Computed values

LiTa2NbO8 (Cm, no. 8); r2SCAN; mass per unit volume: 6.130 g cm⁻³; average nearest-neighbor distance ⟨dNN⟩: 1.886 Å; unit-cell parameter a: 12.98 Å; lattice parameter b: 3.843 Å; lattice parameter c: 6.723 Å; β (conventional cell): 107.7 degrees
ordered Mg0.25Cd0.5Hg0.25S (Pm, no. 6); PBEsol (remark: without LO-TO splitting); highest Γ-point phonon frequency: 334 cm-1
Ta3Tl (P4/mmm), at 3 GPa; r2SCAN; mean density of states in a window of roughly ±0.2 eV centred on EF: 0.493 states/eV per atom; mean magnitude of the group velocity on the Fermi surface: 4.184 10⁵ m/s
CsCl-type MnRh; MS2; heat of formation: -0.28 eV atom⁻¹
BaLa2Pt (R3m, no. 160); MACE-MPA-0 (machine-learned potential); bulk modulus K: 20 GPa
SrMg7O8 (P3m1); MACE-MPA-0+D3(BJ) (machine-learned potential); heat of formation: -2.78 eV atom⁻¹
SrMg6InGa (P4mm, no. 99); r2SCAN; cell volume per atom: 24.6 A^3/atom
FrLiCuPo2 (I-4m2, no. 119); r2SCAN; mean density of states in a window of roughly ±0.2 eV centred on EF: 0.500 states/eV per atom
NaLiTe (Pnma, no. 62); PBEsol; theoretical band gap: 2.34 eV
KTlCu2Br4 (I222, no. 23); r2SCAN; heat of formation: -0.98 eV atom⁻¹
Cd6Se2Te3S (C2, no. 5); rev-vdW-DF2; heat of formation: -0.45 eV atom⁻¹
Ir2PtCuAl4 (C222, no. 21); vdW-DF3-opt1; cell volume per atom: 13.8 A^3/atom
Nb2AuC (R-3m, no. 166); r2SCAN; phonon-limited basal-plane resistivity at 300 K: 25.71 μΩ·cm; c-axis resistivity due to electron-phonon scattering at 300 K: 40.85 μΩ·cm; electron-phonon coupling strength λ: 0.689; electron mean free path (EMFP) at 300 K: 4.243 nm
HfMoTi2N4 (Pmm2); optB86b-vdW; theoretical band gap: 0.00 eV
Mg3Cd3S4Te2 (P3m1), on the lattice of Mg3Zn3S4Te2; HSE06; theoretical minimum vertical band gap: 1.427 eV
Cs2Mg2PSb (P4mm); PET-MAD-S 1.6 (machine-learned potential); Voigt–Reuss–Hill shear modulus: 16.25 GPa; aggregate Young's modulus Y (VRH): 38.62 GPa; C11: 52.90 GPa; C12: 3.78 GPa; C13: 12.81 GPa; C33: 26.52 GPa
FrMgI3 (P6_3/mmc, no. 194); HSE06; theoretical band gap: 4.14 eV
DyTi2Co2 (I4/mmm, no. 139); PBEsol+U+SOC; net spin moment: 1.03 μB per atom
Rh2O3(II)-type indium oxide, biaxially strained by +3% in the (010) plane; PBEsol; cell volume per atom: 12.8 A^3/atom [experimental value: unstrained In2O3 (R-3c): volume = 12.61 Å³/atom (diffraction)]
In2GaAlSbAs2P (Cm); vdW-DF; cell volume per atom: 29.1 A^3/atom
ordered MgSi0.5Ge0.5As2 (I-4, no. 82); mTASK; hole effective mass (harmonic mean over directions): 0.313 m_0
As2Se3 (C2/m); HSE06+D3(BJ); min. optical phonon freq. at Γ (imag. as negative): 53.66 cm-1
ordered ZnS0.25Se0.5Te0.25 (Amm2, no. 38); PBEsol; bulk modulus K: 62 GPa
BePb2Zn2Te5 (R3m); r2SCAN; heat of formation: -0.38 eV atom⁻¹
zinc silicon nitride (P3m1, no. 156); PBEsol; effective mass of electrons: 0.24 m_0
CoNiO3 (R-3, no. 148); r2SCAN; mean density of states in a window of roughly ±0.2 eV centred on EF: 0.383 states/eV per atom; spin polarization P close to the Fermi level: 99.99 %; maximum spin magnetic moment on a single atom: 1.190 μB
PdMnO2 (R-3m, no. 166); r2SCAN; mass per unit volume: 6.953 g cm⁻³; average nearest-neighbor distance ⟨dNN⟩: 1.994 Å; unit-cell parameter a: 2.971 Å; lattice parameter c: 18.12 Å; Mn-site bond length averaged over the 6 nearest neighbours: 1.986 Å
V4Mn2Ir5Ru (I4/mmm, no. 139); MGGAC; mean density of states in a window of roughly ±0.4 eV centred on EF: 0.833 states/eV per atom; spin polarization P close to the Fermi level: 50.40 %; maximum spin magnetic moment on a single atom: 3.882 μB
chalcopyrite silver indium telluride; PET-OMAD-S (machine-learned potential); heat of formation: -0.21 eV atom⁻¹ [experimental value: formation enthalpy = -123 kJ/mol]
RbZnBi (P-6m2); r2SCAN; theoretical band gap: 0.00 eV
HfVI6 (C2/m, no. 12), biaxially strained by +1.5% in the (0001) plane; rVV10; maximum phonon frequency at Γ (simulation cell): 202.8 cm-1; maximum spin magnetic moment on a single atom: 2.495 μB; total energy per atom referenced to zero strain: 1.616 meV atom⁻¹; mean in-plane stress σ∥ (positive = tensile): 0.446 GPa
Sc2Te (I4/mmm, no. 139); PBEsol (remark: without LO-TO splitting); highest Γ-point phonon frequency: 289 cm-1